## NaCl-type tin arsenide
r2SCAN+D3(BJ) results
DOS near E_F (about ±0.2 eV): 0.297 states/eV per atom
mean carrier speed at the Fermi energy: 15.49 10⁵ m/s
VRH shear modulus G: 41.16 GPa
Young's modulus (Voigt–Reuss–Hill average): 105.1 GPa
stiffness matrix element C11: 172.3 GPa
stiffness matrix element C12: 31.67 GPa

## Tl3SbTe3 (R3m)
DFT-PBEsol results
computed minimum vertical band gap: 0.600 eV

## Cd2SSe (P3m1, #156), ε_biax = +1.5% in the (11-20) plane
Stillinger-Weber (force field) results
average volume per atom: 26.8 Å³ per atom

## NdLa (R-3m, #166)
DFT-PBE results
DOS near E_F (about ±0.2 eV): 2.744 states/eV per atom
mean carrier speed at the Fermi energy: 2.003 10⁵ m/s
electron spin polarization in an energy window around E_F: 50.08 %
maximum atom-resolved spin moment: 3.290 Bohr magnetons

## L10 NiPt (P4/mmm)
DFT (r2SCAN) results
polycrystalline P-wave velocity: 4.798 km s⁻¹
polycrystalline transverse sound velocity: 2.513 km s⁻¹
Debye temperature from elastic wave velocities: 354.7 K

## Bi4Nb2Te5Se (P3m1, #156)
PBE+D3(BJ) results
volumetric mass density: 8.957 g/cm³
mean distance to the closest neighbouring atom: 2.963 Å
a-axis lattice constant: 3.648 Å
cell parameter along the c axis: 27.96 Å
average distance from the Nb site to the atoms in its nearest-neighbour shell: 2.796 Å

## α-calcium fluoride
DFT-PBEsol results
formation energy per atom: -3.97 eV per atom
lab value: formation enthalpy -1219.6 kJ/mol, or -4.2134 eV/atom (fluorite, 298 K)

## BrF3 (Cmc21), +1% uniaxial strain along [001]
PBEsol+D3 results
computed minimum vertical band gap: 2.430 eV

## alpha-tellurium dioxide
optB88-vdW results
electron effective mass: 0.76 m0

## Ga2AlAs3 (Imm2, #44), ε_biax = -2% in the (001) plane
HSE06@PBE results
computed minimum vertical band gap: 1.825 eV

## Cs2SrPbCl6 (P4/mmm, #123)
DFT-PBEsol results
remark: doubtful: it includes the strain energy of another functional's geometry
formation energy per atom: -1.94 eV per atom

## La3NbO7 (Cmcm, #63), uniaxial strain ∥ [100]: +2.4%
DFT (r2SCAN) results
remark: doubtful
electron effective mass: 1.60 m0

## GeHf5N8 (F-43m, #216)
MACE-MPA-0 (machine-learned potential) results
lowest optical phonon frequency at Γ (imaginary shown as negative): 40.59 cm-1

## α-manganese telluride
hybrid DFT (HSE06) results
maximum atom-resolved spin moment: 4.387 Bohr magnetons
lab value: ordered moment 5 μB (NiAs type, for Mn)

## HfTi3O8 (Imm2, #44)
PBE+U results
average volume per atom: 11.4 Å³ per atom

## Zr3SiO8 (P-43m, #215)
SevenNet-l3i5 (machine-learned potential) results
average volume per atom: 10.9 Å³ per atom

## Er3FeCrS7 (P6_3, #173)
DFT-PBE results
average volume per atom: 19.7 Å³ per atom

## Pt (platinum)
vdW-DF-cx results
B_0: 278 GPa
lab value: bulk modulus 275.3 GPa

## orthorhombic copper germanium selenide
DFT-PBE results
DOS near E_F (about ±0.2 eV): 0.176 states/eV per atom

## MoSSe (P3m1, #156), ε_biax = +0.5% in the (0001) plane
HSE06@PBE results
computed E_gap: 0.80 eV
lab value: MoSSe (P3m1): band gap 1.96 eV (film, 1 layer, 13 K, scanning tunnelling spectroscopy)

## MoMnN (Fdd2, #43)
DFT-PBE results
DOS near E_F (about ±0.4 eV): 0.737 states/eV per atom
electron spin polarization in an energy window around E_F: 23.24 %
maximum atom-resolved spin moment: 2.317 Bohr magnetons
total energy with respect to the I-4m2-ordered phase: 34.26 meV atom⁻¹

## Ge9Si5 (R3m), +0.8% biaxial strain in the (0001) plane
DFT-PBEsol results
a-axis lattice constant: 3.976 Å
cell parameter along the c axis: 67.34 Å
volumetric mass density: 4.291 g/cm³
mean distance to the closest neighbouring atom: 2.408 Å
shortest Si nearest-neighbour distance: 2.343 Å
longest Si bond length in the first coordination shell: 2.423 Å

## WCrS4 (P-6m2, #187)
rVV10 results
remark: doubtful: the gap is so narrow that the bands may be crossed or inverted
computed E_gap: 0.09 eV

## TaRu3 (Pm-3m)
r2SCAN+rVV10 results
DOS near E_F (about ±0.2 eV): 1.048 states/eV per atom
mean carrier speed at the Fermi energy: 5.102 10⁵ m/s
VRH shear modulus G: 140.3 GPa
Young's modulus (Voigt–Reuss–Hill average): 365.2 GPa
stiffness matrix element C11: 427.4 GPa
stiffness matrix element C12: 246.7 GPa

## Hf2SiRuN4 (Pmmm, #47)
PET-OMat-S (machine-learned potential) results
remark: without LO-TO splitting
top zone-centre optical mode: 648 cm-1

## TaNbC2 (P-6m2, #187), fixed TaNbN2 cell
DFT (r2SCAN) results
lowest optical phonon frequency at Γ (imaginary shown as negative): 139.6 cm-1

## hcp Fe (P63/mmc)
DFT-PBE results
remark: doubtful; without LO-TO splitting
top zone-centre optical mode: 323 cm-1

## Sr2WReO6 (Fm-3m, #225)
DFT-PBEsol results
formation energy per atom: -2.32 eV per atom

## Al2B3N5 (Cm, #8), ε_biax = -1.5% in the (001) plane
DFT-PBE results
longest N bond length in the first coordination shell: 1.491 Å
(001) out-of-plane strain: 0.400 %

## AgS (F-43m, #216)
DFT (LDA) results
DOS near E_F (about ±0.2 eV): 0.817 states/eV per atom
mean carrier speed at the Fermi energy: 5.172 10⁵ m/s

## LaTe2 (lanthanum ditelluride) (Pmmn, #59)
DFT (LDA) results
DOS near E_F (about ±0.4 eV): 0.188 states/eV per atom

## Ga5AlP6 (Cm), +1.5% shear strain between [001] and [010]
DFT-PBEsol results
strain energy per atom: 0.845 meV atom⁻¹
shear stress τ: 0.836 GPa